DFT results

Crystal; Symmetry; System; Theory; Remark; Formation enthalpy [eV atom⁻¹]; measured
MgZnF4; Cmmm; -; PET-MAD-S 1.6 (machine-learned potential); -; -3.2; -
ordered Si0.1Ge0.9; No. 44; -; SevenNet-l3i5 (machine-learned potential); -; 0.0; -
Co3Sb4O6F6; No. 217; -; PBE+U; -; -2.0; -
titanium monosulphide; No. 194; -; PBEsol; -; -1.6; formation enthalpy = -1.398 eV/atom (thermochemical tables of Kubaschewski et al.)
HgSc2S4; No. 111; -; PET-OMAD-S+D3(BJ) (machine-learned potential); -; -1.3; -
HfTa2N3; P-3m1; -; PBEsol; doubtful: it includes the strain energy of another functional's geometry; -1.6; -
HfZrTaN3; No. 156; -; PBE+D3(BJ)-ATM+SOC; -; -1.5; -
Ti2NbVSi4; No. 47; -; PBEsol; -; -0.5; -
CuZnSe2; No. 26; -; AM05; doubtful: it includes the strain energy of another functional's geometry; -0.3; -
ordered Hf0.25Zr0.25Ti0.5N; No. 66; -; LAK; doubtful: it includes the strain energy of another functional's geometry; -1.8; -
TiMoN2; No. 174; -; PBE; doubtful: it includes the strain energy of another functional's geometry; -1.0; -
WSSe; No. 156; -; PET-OMat-S+D3(BJ) (machine-learned potential); -; -0.7; -
zinc silicon nitride; No. 187; -; PBEsol+D3(BJ); -; 0.2; -
Na2NbPO6; No. 155; -; PBE; -; -1.9; -
Ba2NaReO6; No. 225; -; LDA; doubtful: it includes the strain energy of another functional's geometry; -2.6; -
In6S2Se3Te4; No. 8; -; PBE+D3; -; -0.5; -
Nb4N2O; No. 187; -; WC; -; -1.1; -
RbIF2; No. 166; -; PBEsol; -; -1.9; -
aluminum orthoniobate; No. 2; -; MACE-MPA-0 (machine-learned potential); -; -2.8; -
Hg5ZnP2BiAs; Amm2; -; PET-MAD-S 1.6 (machine-learned potential); -; 0.2; -
Hf3S4Se2; No. 164; P-3m1-type order, 33% pairs of dissimilar atoms; PET-MAD-S 1.6+D3(BJ) (machine-learned potential); -; -1.8; -
Mg16Tb2Mn7; No. 38; -; PBE; -; 0.3; -
TiMoTe4; P-6m2; -; PBEsol; doubtful: it includes the strain energy of another functional's geometry; -0.4; -
Ba2NbZrO6; No. 123; -; SCAN; doubtful: it includes the strain energy of another functional's geometry; -3.3; -